r2SCAN+D3(BJ)-ATM run on monoclinic AgP3O8 (No. 12) (remark: doubtful: it relaxed to a cell whose proportions differ from the given one's by over 8%) finished: calculated minimum vertical band gap = 3.562 eV
hybrid DFT (HSE06) run on monoclinic Li5CuO4 (100) (No. 12), 4.5 Å film finished: calculated minimum vertical band gap = 2.716 eV
r2SCAN+D4 run on monoclinic Rb2CdZn2O4 (No. 12) finished: calculated minimum vertical band gap = 1.740 eV
HISS run on monoclinic PbSnS2 (No. 14), 2D form, 2 layers finished: calculated minimum vertical band gap = 2.166 eV
HSEsol run on monoclinic In2Ga2As3Sb (010) (No. 8), 8.4 Å film finished: calculated minimum vertical band gap = 1.508 eV
hybrid DFT (HSE06) run on monoclinic Ba3NF3 (No. 11) finished: calculated minimum vertical band gap = 2.702 eV
DFT (r2SCAN) run on orthorhombic potassium difluoroiodate (100) (No. 29), 4.1 Å film finished: calculated minimum vertical band gap = 4.791 eV
hybrid DFT (HSE06) run on orthorhombic KTlCu2Cl4 (No. 23) finished: calculated minimum vertical band gap = 4.124 eV
HSE12s run on zirconium dioxide, (110) surface slab, about 7 Å thick finished: calculated minimum vertical band gap = 5.548 eV
HISS run on orthorhombic MgCdTe2 (No. 31) finished: calculated minimum vertical band gap = 2.661 eV
hybrid DFT (HSE06) run on Cd3Hg2S3Se2 (C2), (100) surface, 4.7 Å film finished: calculated minimum vertical band gap = 3.175 eV
DFT (r2SCAN) run on orthorhombic In3Al2N2P3 (010) (No. 44), 5.8 Å film finished: calculated minimum vertical band gap = 0.510 eV
DFT (r2SCAN) run on tetragonal rubidium calcium chloride (No. 127) finished: calculated minimum vertical band gap = 6.091 eV
hybrid DFT (HSE06) run on ilmenite-type calcium tin oxide finished: calculated minimum vertical band gap = 5.144 eV
hybrid DFT (HSE06) run on tetragonal Sn5SSe4 (No. 139) (remark: doubtful: the gap is so narrow that the bands may be crossed or inverted) finished: calculated minimum vertical band gap = 0.027 eV
r2SCAN+SOC run on monoclinic Cs2Al2P2S (No. 12) finished: calculated minimum vertical band gap = 2.434 eV
HISS run on monoclinic ScInAlN3 (010) (No. 15), 9.3 Å film finished: calculated minimum vertical band gap = 1.189 eV
HSEsol run on cubic SiN2 (001) (No. 205), 6.7 Å film finished: calculated minimum vertical band gap = 4.647 eV
DFT-PBEsol run on tetragonal MgZnO2 (100) (No. 129), 4.5 Å film (remark: doubtful: the gap is so narrow that the bands may be crossed or inverted) finished: calculated minimum vertical band gap = 0.026 eV; vs lab value: MgZnO2 (alloy, P63mc): band gap = 4.5 eV (film)
hybrid DFT (HSE06) run on Cs2Ga2As2O, (110) surface slab, about 8 Å thick (on the ordered crystal's own axes) finished: calculated minimum vertical band gap = 2.104 eV
HISS run on orthorhombic strontium orthogermanate (010) (No. 70), 7.8 Å film finished: calculated minimum vertical band gap = 4.726 eV
HISS+SOC run on tetragonal Be4CdTe5 (100) (No. 119), 4.1 Å film finished: calculated minimum vertical band gap = 3.104 eV
hybrid DFT (HSE06) run on monoclinic AgH3NBr (010) (No. 11), 11.8 Å film finished: calculated minimum vertical band gap = 3.715 eV
DFT-PBEsol run on monoclinic CsLiCd3O4 (No. 8) finished: calculated minimum vertical band gap = 0.972 eV
r2SCAN+D3(BJ) run on ZrTiI4 (Cm), sheet, 1 layer finished: calculated minimum vertical band gap = 0.408 eV
HISS run on rhombohedral CdSn3Se4 (10-10) (No. 166), 3.6 Å film finished: calculated minimum vertical band gap = 0.658 eV
WC run on ScSeS (C2/m), (001) surface, 15.1 Å film finished: calculated minimum vertical band gap = 0.971 eV
hybrid DFT (HSE06) run on rhombohedral KNaHg2Br6 (11-20) (No. 148), 10.7 Å film finished: calculated minimum vertical band gap = 3.751 eV
DFT-PBEsol run on monoclinic MgGa2GeO6 (010) (No. 15), 10.4 Å film finished: calculated minimum vertical band gap = 2.016 eV
hybrid DFT (HSE06) run on rhombohedral CsPbAs (010) (No. 160), 19.6 Å film finished: calculated minimum vertical band gap = 0.967 eV
hybrid DFT (HSE06) run on rhombohedral InAl3Sb4 (11-20) (No. 160), 6.6 Å film finished: calculated minimum vertical band gap = 0.780 eV
HISS run on MgC2 (P42/mnm), (110) surface, 11.1 Å film finished: calculated minimum vertical band gap = 4.424 eV